Calculated properties

Crystal  Symmetry  Case  Theory  Remark  Result  measured
SnGe5N8  R-3m  -  PBE0  -  calculated minimum direct band gap 3.644 eV  -
alpha-cesium lead bromide  -  under +3.6% shear between [110] and [001]  HSE06@PBE  -  calculated minimum direct band gap 1.889 eV  -
SiGe$_2$N$_4$  No. 122  -  DFT-PBEsol  -  softest optical mode frequency at q = 0 (negative if unstable) 168.5 1/cm; direction-averaged optical dielectric constant 5.361; zero-frequency electronic refractive index (directional average) 2.315; birefringence Δn (n$_e$ − n$_o$) -0.007  -
PbCdTe$_2$  No. 156  -  TPSS  -  effective mass of electrons 0.34 m_0  -
GeSi3O8  P2/m  +3% uniaxial strain along [100], other dimensions held  DFT-PBEsol  -  uniaxial tensile stress (negative in compression) 10.67 GPa  -
Ga$_6$S$_7$  No. 11  -  DFT-PBEsol  -  mean atomic volume 18 A^3/atom  -
Ga$_4$AsSb$_3$  No. 215  -  DFT-PBEsol  -  Voigt–Reuss–Hill shear modulus 32.72 GPa; modulus of elasticity (Hill average) 81.89 GPa; single-crystal elastic constant C11 85.88 GPa; single-crystal elastic constant C12 39.45 GPa; single-crystal elastic constant C44 41.17 GPa  -
ThCN  No. 12  (100)-plane biaxial strain: +2%  SevenNet-l3i5 (machine-learned potential)  -  mean atomic volume 17 A^3/atom  -
CuSnO$_2$  -  ultrathin sheet, strained +0.8% along both in-plane axes  DFT-PBE  -  near-Fermi-level density of states (DOS, window half-width ≈ 0.2 eV) 0.234 states/eV per atom  -
HfCl3  P-31m  -  DFT (LDA)  -  ΔH$_f$ -2.0 eV/atom  HfCl3 (phase not stated): formation enthalpy = -778 kJ/mol
PbGa$_2$O$_4$  No. 9  (001)-plane biaxial strain: -1.5%  DFT (LDA)  -  effective mass of electrons 1.09 m_0  -
rock-salt ScSb  Fm-3m  -  DFT-PBE  without LO-TO splitting  top zone-centre optical mode 207 1/cm  -
La$_2$FeAlO$_6$  No. 148  uniaxial strain ∥ [1-100]: -1.2%  DFT-PBEsol  doubtful: the run may have ended in a false, metastable or unconverged electronic or spin state  c 12.98 angstrom; density 7.010 g/cc; avg. NN distance r$_{NN}$ 2.006 angstrom; shortest O nearest-neighbour distance 1.886 angstrom; maximum distance from O to its first-shell neighbors 1.922 angstrom  -
Mg$_3$ZnO$_4$  No. 47  under +1.12% shear between [001] and [100]  DFT-PBE  -  hole eff. mass (directional harmonic avg.) 1.496 m_0; energy relative to the unstrained structure 0.263 meV/atom; σ$_{shear}$ 0.763 GPa  -
MnFeCo$_2$Ni$_4$  No. 115  constrained to the MnFeNi$_4$Pt$_2$ lattice  RPBE  -  magnetic moment per atom 1.5 μB/atom  -
zinc-blende GaP  F-43m  -1% uniaxial strain along [110]  DFT-r2SCAN  -  mean atomic volume 20 A^3/atom  unstrained GaP (F-43m): volume = 20.24 Å³/atom (diffraction)
L10 TiGa  No. 123  -  SCAN  -  softest optical mode frequency at q = 0 (negative if unstable) 176.8 1/cm  -
MnP-type NiSi  Pnma  +3% biaxial strain in the (001) plane, other dimensions held  PET-OMat-S (machine-learned potential)  -  softest optical mode frequency at q = 0 (negative if unstable) 136.2 1/cm  -
CuGaTe2  P4/mmm  -  PET-MAD-S 1.6 (machine-learned potential)  -  bulk elastic modulus 61 GPa  CuGaTe2 (I-42d): bulk modulus = 51.5 GPa (from speeds of sound)
Ba$_2$ZrTiO$_6$  No. 225  -  mBJ  -  calculated band gap E$_g$ 3.3 eV  Ba2ZrTiO6 (alloy, Pm-3m): band gap = 3.3 eV (diffuse reflectance)
CuC$_2$N$_2$Te$_2$  -  ultrathin sheet  DFT (LDA)  -  calculated band gap E$_g$ 0.0 eV  -
gamma-Ca2SiO4  Pnma  -4.5% biaxial strain in the (001) plane, other dimensions held  DFT-r2SCAN  -  avg. NN distance r$_{NN}$ 1.799 angstrom; shortest Si nearest-neighbour distance 1.612 angstrom; maximum distance from Si to its first-shell neighbors 1.640 angstrom  -
CuMnO$_2$  No. 2  (100)-plane biaxial strain: +1.2%  PET-OMat-S (machine-learned potential)  -  energy relative to the unstrained structure 2.812 meV/atom; ⟨σ$_∥$⟩ (tension positive) 3.128 GPa  -
Sr$_2$SCl$_2$  No. 72  -  DFT (LDA)  doubtful: it relaxed to a cell whose proportions differ from the given one's by over 8%  hole eff. mass (directional harmonic avg.) 1.221 m_0  -